Al8GaInAs4P6 [Pm, no. 6] was studied in B1WC, where its calculated band gap equals 2.16 eV.

Within HSE06+D3(BJ), SiS2 [P6_3/mmc, no. 194] is found to have a calculated band gap of 0.46 eV.

Within r2SCAN, AgCuNi8 [P4/m, no. 83] (fixed Pt8CuAg cell) is found to have a mean distance to the nearest neighbour of 2.553 Å and a mean distance from the Ni site to its 12 nearest neighbours of 2.772 Å.

Within HSE06, InAlW2S8 [C2/m, no. 12] (C2/m-type order, 100% pairs of dissimilar atoms) is found to have a volume of 20.3 Å³/atom.

Within rev-vdW-DF2, P [Immm, no. 71] (4 GPa) is found to have a volume of 14.4 Å³/atom. Experimentally, P (Cmce) at ambient pressure has a volume of 19.03 Å³/atom (293 K, diffraction).

Within LDA, TlAgO2 [R-3m, no. 166] (remark: doubtful: it includes the strain energy of another functional's geometry) is found to have a formation energy of -0.65 eV/atom.

ScGe3S6H3 [R3m] was studied in MACE-MPA-0 (machine-learned potential), where its lowest optical phonon at the zone centre (negative if imaginary) equals -206.9 cm⁻¹.

FePt7Si2 [I4/mmm] was studied in MACE-MPA-0 (machine-learned potential), where its volume equals 15.4 Å³/atom.

Within MS0, V2Ti2C3 [R3m, no. 160] (6 GPa) (remark: doubtful: the average over energy may be far from the value at the Fermi level itself, and can even change the other way) is found to have a density of states within about 0.2 eV of the Fermi level of 0.377 states/eV per atom.

ZrK2PoO6 [P4/mmm, no. 123] (P4/mmm-type order, 67% pairs of dissimilar atoms) was studied in r2SCAN, where its volume equals 14.1 Å³/atom.

Zr3SnSr2O9 [P4/mmm, no. 123] was studied in PBEsol, where its mean electron effective mass equals 0.87 m_e.

Within optB88-vdW, Ga2TiMg [P4/mmm, no. 123] is found to have a density of states within about 0.2 eV of the Fermi level of 0.389 states/eV per atom and a mean Fermi velocity of 5.186 10⁵ m/s.